Simulation summary

Calculations on tetragonal As2Na2OTi2 (I4/mmm) with rev-vdW-DF2 yield a heat of formation of -1.31 eV atom⁻¹.

Calculations on Fe2B2O5 (P-1) with B3LYP yield a heat of formation of -2.22 eV atom⁻¹.

Calculations on Ni3Sn-type Al3La (P6_3/mmc) with SCAN yield a heat of formation of -0.48 eV atom⁻¹. In experiments on Al3La (P63/mmc), the formation enthalpy is -176 kJ/mol (powder, direct calorimetry).

With MACE-MPA-0 (a learned potential that was trained on PBE), at its own relaxed structure and not DFT's, we obtain for monoclinic B3KO5 (P2_1/c) a heat of formation of -2.38 eV atom⁻¹. As measured, K2B6O10 (phase not stated) has a formation enthalpy of -1107.4 kcal/mol (polycrystal, 298 K, solution calorimetry).

With AM05, we obtain for orthorhombic CdCs2Se8Sn3 (P2_12_12_1) a heat of formation of -0.66 eV atom⁻¹.

Calculations on B2 AlPd (Pm-3m) with vdW-DF2 yield a heat of formation of -0.76 eV atom⁻¹. When AlPd (phase not stated) is measured, the formation enthalpy is -185 kJ/mol.

With GGA-PBEsol, we obtain for C15 HfMo2 a heat of formation of -0.16 eV atom⁻¹. Experiment gives it a formation enthalpy of -19.2 kJ/mol (powder, high-temperature direct synthesis calorimetry).

Calculations on rock-salt MgS (Fm-3m) with r2SCAN meta-GGA yield a heat of formation of -1.68 eV atom⁻¹. In the lab, it shows a formation enthalpy of -84.39 kcal/mol (298 K).

Calculations on monoclinic GeS3Sn (P2_1/c) with optB88-vdW yield a heat of formation of -0.45 eV atom⁻¹.

With r2SCAN+U+rVV10, corrected for spin-orbit coupling, we obtain for α-CoI2 a heat of formation of -0.26 eV atom⁻¹. As measured, it has a formation enthalpy of -88.7 kJ/mol (298 K).

With r2SCAN+rVV10, we obtain for monoclinic CuF2 (P2_1/c) a heat of formation of -1.85 eV atom⁻¹. Experiment gives CuF2 (P21/c) a formation enthalpy of -542.7 kJ/mol (298 K).

With r2SCAN0, we obtain for orthorhombic Cr2MgO4 (Cmcm) a heat of formation of -2.68 eV atom⁻¹. As measured, Cr2MgO4 (picrochromite, Fd-3m) has a formation enthalpy of -1783.6 kJ/mol (298.15 K).

Calculations on wolframite InO4Ta (P2/c) with vdW-DF2 yield a heat of formation of -2.62 eV atom⁻¹.

With revPBE+D3, we obtain for orthorhombic Cs3Cu2I5 (Pnma) a heat of formation of -0.92 eV atom⁻¹.

With GGA-PBEsol, we obtain for triclinic MoO4Zn (P-1) a heat of formation of -1.84 eV atom⁻¹. Experimentally, it has a formation enthalpy of -1.9687 eV/atom.

Calculations on 2D layered perovskite Cs3I9Sb2 with r2SCAN meta-GGA yield a heat of formation of -1.04 eV atom⁻¹.